First-principles data

## KNaCrF5 (space group Cmcm, no. 63)
PBE+U results
V/N: 15.3 Å^3/atom

## ordered Ge0.625Si0.375 (space group P3m1, no. 156)
GFN1-xTB (tight binding) results
V/N: 23.4 Å^3/atom

## B3 AlSb, +1.5% biaxial strain in the (111) plane
PBE results
V/N: 31.1 Å^3/atom
expt.: unstrained AlSb (F-43m): volume 28.86 Å³/atom (diffraction)

## RuSi2 (space group Fm-3m)
PET-MAD-S 1.6 (machine-learned potential) results
V/N: 14.8 Å^3/atom

## Li3Ge (space group Fm-3m, no. 225)
PET-MAD-S 1.6 (machine-learned potential) results
V/N: 14.8 Å^3/atom

## Ba3TaTi2O9 (space group P4/mmm), -4.5% uniaxial strain along [100]
PBE results
V/N: 13.3 Å^3/atom

## TiCoGeSi3 (space group C2)
PBEsol results
V/N: 13.2 Å^3/atom

## BaPbHf2O6 (space group P4/mmm, no. 123)
MACE-MPA-0+D3(BJ) (machine-learned potential) results
V/N: 14.4 Å^3/atom